First-principles data

Calculations on HfSiO4 (I41/amd) with HSE yield a theoretical least direct gap of 7.71 eV.
With HSE, we obtain for NaPO$_3$ (sodium metaphosphate) (P-1) a theoretical least direct gap of 7.18 eV.
Calculations on TlPO$_4$ (thallium(III) phosphate) (Cmcm) with HSE yield a theoretical least direct gap of 2.98 eV.
Calculations on Tl$_2$ZrTe$_3$ (P2$_1$/m) with HSE yield a theoretical least direct gap of 0.39 eV and a theoretical band gap with spin-orbit coupling of 0.18 eV.
With HSE, we obtain for ZnBeO$_2$ (Pna2$_1$) a theoretical least direct gap of 4.78 eV, a density of 4.90 g/cm³ and an energy above competing phases of 35 meV/atom.
Calculations on K2ZrI6 (R-3) with HSE06+D3 yield a theoretical least direct gap of 2.65 eV, a theoretical band gap with spin-orbit coupling of 2.34 eV, a density of 4.41 g/cm³ and an energy above competing phases of 17 meV/atom.
With HSE, we obtain for chalcopyrite cadmium germanium phosphide a theoretical least direct gap of 1.74 eV and a theoretical band gap with spin-orbit coupling of 1.74 eV. Measurements on CdGeP2 (I-42d) find a band gap of 1.72 eV and a band gap of 1.8 eV.
Calculations on Hf$_3$GeO$_8$ (I-42m) with HSE yield a theoretical least direct gap of 6.59 eV and a theoretical band gap with spin-orbit coupling of 6.39 eV.
Calculations on cubic pyrochlore calcium pyroniobate with HSE yield a theoretical least direct gap of 3.05 eV, a theoretical band gap with spin-orbit coupling of 3.04 eV, a density of 4.45 g/cm³ and an energy above competing phases of 39 meV/atom. Measurements on Ca2Nb2O7 (phase not stated) find a band gap of 4.3 eV (powder) and a density of 4.39 g/cm³.
Calculations on V$_3$O$_7$(OH) (P2$_1$/m) with HSE yield a theoretical least direct gap of 3.55 eV.
Calculations on celestine (SrSO4) (Pnma) with HSE yield a theoretical least direct gap of 8.16 eV.
Calculations on Zn$_3$TeS$_2$ (Cc) with HSE yield a theoretical least direct gap of 2.58 eV and a theoretical band gap with spin-orbit coupling of 2.47 eV.
Calculations on Al$_7$RuW$_{12}$O$_{48}$ (P1) with HSE yield a theoretical least direct gap of 2.19 eV.
Calculations on B-niobium pentoxide (C2/c) with HSE yield a theoretical least direct gap of 4.22 eV. Experiment gives Nb2O5 (orthorhombic, Pbam) a band gap of 3.5 eV.
Calculations on LaAg5F8 (I-4m2) with HSEsol yield a theoretical least direct gap of 2.83 eV, a density of 6.56 g/cm³ and an energy above competing phases of 31 meV/atom.
With HSE, we obtain for InNbO$_4$ (indium niobate) (P2/c) a theoretical least direct gap of 4.94 eV and a theoretical band gap with spin-orbit coupling of 4.81 eV.
With HSE, we obtain for Cd$_2$GeTe$_4$ (I-4) a theoretical least direct gap of 1.29 eV.
With HSE, we obtain for HfTiSi4O12 (C2) a theoretical least direct gap of 5.35 eV, a theoretical band gap with spin-orbit coupling of 5.31 eV, a density of 4.00 g/cm³ and an energy above competing phases of 46 meV/atom.
Calculations on Ba5Ta4O15 (P-3m1) with HSE yield a theoretical least direct gap of 4.54 eV and a theoretical band gap with spin-orbit coupling of 4.42 eV. Experimentally, Ba5Ta4O15 (P-3m1) has a band gap of 3.98 eV (powder, UV-vis diffuse reflectance).
Calculations on hexagonal antiperovskite Ba3SbN (P63/mmc) with HSE yield a theoretical least direct gap of 1.48 eV and a theoretical band gap with spin-orbit coupling of 1.34 eV.
Calculations on AgI (silver iodide) (F-43m) with HSE yield a theoretical least direct gap of 2.50 eV and a theoretical band gap with spin-orbit coupling of 2.23 eV. Measurements on AgI (F-43m) find a band gap of 2.8 eV (zincblende).
With HSE, we obtain for Cu2 Mg1 Si1 Te4 (#121) a theoretical least direct gap of 1.65 eV.
With HSE, we obtain for MgMn$_5$O$_8$ (I-4m2) a theoretical least direct gap of 2.96 eV, a density of 4.58 g/cm³ and an energy above competing phases of 2 meV/atom.
Calculations on willemite (zinc silicate) with HSE yield a theoretical least direct gap of 4.78 eV, a density of 4.22 g/cm³ and an energy above competing phases of -42 meV/atom. In experiments on Zn2SiO4 (R-3), the band gap is 5.4 eV (willemite) and the density is 4 g/cm³ (willemite).
Calculations on Ca6SnO8 (Fm-3m) with HSE yield a theoretical least direct gap of 4.94 eV, a theoretical band gap with spin-orbit coupling of 4.92 eV, a density of 3.75 g/cm³ and an energy above competing phases of 3 meV/atom.
Calculations on NbSeBr$_3$ (P2/c) with HSE yield a theoretical least direct gap of 1.82 eV and a theoretical band gap with spin-orbit coupling of 1.68 eV.
With HSE, we obtain for tetragonal double perovskite Sr$_2$GaSbO$_6$ a theoretical least direct gap of 3.34 eV.
With HSE, we obtain for chalcopyrite lithium aluminum telluride a theoretical least direct gap of 3.13 eV and a theoretical band gap with spin-orbit coupling of 2.89 eV.
Calculations on Pb$_2$CdO$_2$I$_2$ (C2/m) with HSE yield a theoretical least direct gap of 3.23 eV.
With HSE06+D3, we obtain for Pb2Bi2Te4S (P-3m1) a theoretical least direct gap of 0.72 eV, a theoretical band gap with spin-orbit coupling of 0.16 eV, a density of 8.24 g/cm³ and an energy above competing phases of 9 meV/atom.
Calculations on Sr3AgMg8(PO4)8 (P-1) with PBE0 yield a theoretical least direct gap of 3.33 eV, a density of 3.10 g/cm³ and an energy above competing phases of 30 meV/atom.
Calculations on HfTiO4 (Cmmm) with HSE yield a theoretical least direct gap of 3.88 eV.